Formula	Space group	Method	ΔHf [eV atom⁻¹]	experiment
cubic ScIrGa₃	Pm3̄m	DFT (r2SCAN)	-0.7	-
CuAlS2	Cmmm	HSE06+D3	-0.9	-
tetragonal K₂Na₄Hg₂O₅	I4/mmm	DFT (r2SCAN)	-1.2	-
hexagonal KPt	P6₃/mmc	DFT (PBE)	0.0	-
trigonal GaAl	P3m1	DFT (r2SCAN)	0.1	-
low-temperature Mn₄Al₁₁	-	DFT (r2SCAN)	-0.2	formation enthalpy -318.1 kJ/mol
tetragonal Zr₂As₃Se	P4/nmm	DFT (r2SCAN)	-1.1	-
monoclinic CoSn₂TaS₈	Pm	r²SCAN+rVV10	-0.7	-
monoclinic La₂TbAl₆	C2/m	DFT (r2SCAN)	-0.5	-
trigonal Cs₆PdS₂	P3̄1m	r²SCAN+rVV10	-0.7	-
tetragonal YThV₂Si₂	P4mm	DFT (r2SCAN)	-0.6	-
hexagonal AcPt₃Ge₂	P6/mmm	DFT (PBE)	-0.7	-
trigonal MgHf₂	P3̄m1	r²SCAN+rVV10	0.0	-
orthorhombic MoIrP	Pnma	DFT (r2SCAN)	-0.5	-
RbPt2Ge2	I4/mmm	DFT (PBE)	-0.4	-
triclinic Na₂Sc₂Si₃O₁₀	P1̄	DFT (r2SCAN)	-3.1	-